According to r2SCAN-L, cubic AlSc3O (#221) (+3% biaxial strain parallel to (111)) has a DOS within ~0.2 eV of E_F of 0.747 states/eV per atom, a strain energy E_s of 18.89 meV atom⁻¹ and a mean biaxial stress (tension positive) of 6.211 GPa.

According to LDA, orthorhombic Sb4N6S (#58) (remark: doubtful: it includes the strain energy of another functional's geometry) has a formation enthalpy of 0.77 eV atom⁻¹.

At the SevenNet-0+D3(BJ) (machine-learned potential) level, In6AlSb7 (R3) shows a bulk elastic modulus of 43 GPa.

According to PET-OMAD-S (machine-learned potential), tetragonal Cu5Ir (#123) has a formation enthalpy of 0.08 eV atom⁻¹.

Measurements on UMn2Ge2 (I4/mmm) find a net moment of 1.2 μB/atom (roughly, at a low temperature, by pulsed-field magnetisation, on a single crystal). At the PBEsol level, UMn2Ge2 (I4/mmm) shows a net magnetization of 1.15 μB per atom.

At the PBEsol level, BaBiO3 (Pm-3m) (remark: doubtful: the cells may differ in a second way, such as a distortion that only some of them made, so their differences needn't come from the stated change) shows a nearest-neighbor distance averaged over all atoms of 2.363 Å, a minimum distance from Bi to its nearest neighbors of 2.182 Å and a distance from bismuth to the furthest atom in its first coordination sphere of 2.182 Å.

Experiment gives C7H5Br2NO2 (P-1) a = 4.259, b = 8.674, c = 12.083 Å (single crystal, 293 K, single-crystal X-ray diffraction, on the paper's own axes). At the r2SCAN+D3(BJ) level, C7H5Br2NO2 (P-1) (-3% uniaxial strain along [001]) shows a lattice constant a of 4.406 Å, a cell parameter along the b axis of 8.686 Å, a unit cell dimension c of 11.35 Å, a mass density of 2.408 g cm⁻³, a nearest-neighbor distance averaged over all atoms of 1.237 Å and a minimum distance from H to its nearest neighbors of 0.978 Å.

At the r2SCAN+rVV10 level, trigonal Sn2SrTe3 (#164) shows an effective mass of electrons of 0.19 m_e.

According to BEEF-vdW, trigonal Sn3In3Pd4 (#156) (remark: doubtful) has a DOS within ~0.2 eV of E_F of 0.369 states/eV per atom.

According to PBEsol, orthorhombic InPt2Ca2 (#71) (remark: without LO-TO splitting) has a maximum zone-center phonon frequency (no LO-TO splitting) of 212 cm-1.

Experiment gives In2CdS4 (Fd-3m) a hole mass of 0.3 m_e. At the vdW-DF-C09 level, rhombohedral In2CdS4 (#166) shows a hole effective mass m_h* harmonically averaged over directions of 0.898 m_e.

At the vdW-DF-C09 level, rhombohedral Al4Pt3 (#166) (lattice parameters set to Rh3Al4 values) shows a calculated band gap of 0.00 eV.

According to r2SCAN-L, orthorhombic TaAl2C2 (#71) (at 3 GPa) has a DOS within ~0.2 eV of E_F of 0.378 states/eV per atom.

At the rev-vdW-DF2 level, monoclinic Bi2Sb2S3Te3 (#10) shows a formation enthalpy of -0.26 eV atom⁻¹.

According to r2SCAN+D3(BJ), RuO4 (C2/c) (+1.5% uniaxial strain along [100], other dimensions held) has a nearest-neighbor distance averaged over all atoms of 1.689 Å, a minimum distance from Ru to its nearest neighbors of 1.688 Å and a distance from ruthenium to the furthest atom in its first coordination sphere of 1.689 Å.

According to PET-OMat-S (machine-learned potential), hexagonal Pd5Eu (#191) (+1% biaxial strain parallel to (0001)) has a strain energy E_s of 2.063 meV atom⁻¹ and a mean biaxial stress (tension positive) of 1.728 GPa.